How well do first-principles methods describe monoclinic ScOF?

Volume
- calculated, HSE06+D3: 11.2 Å³/atom
- calculated, r²SCAN: 11.43 Å³/atom
- calculated, PET-OMat-S+D3(BJ) (machine-learned potential): 11.55 Å³/atom
- calculated, r2SCANh: 11.37 Å³/atom
- calculated, r2SCAN+rVV10: 11.34 Å³/atom
- calculated, GGA-PBEsol: 11.3 Å³/atom
- calculated, HSE: 11.46 Å³/atom
- calculated, rev-vdW-DF2: 11.52 Å³/atom
- calculated, PET-OMAD-S (machine-learned potential): 11.32 Å³/atom
- calculated, r2SCAN0: 11.3 Å³/atom
- calculated, PBE0: 11.45 Å³/atom
- calculated, vdW-DF3-opt2: 11.43 Å³/atom
- calculated, r2SCAN+SOC: 11.43 Å³/atom
- calculated, MS0: 11.66 Å³/atom
- measured: 11.46 Å³/atom (diffraction)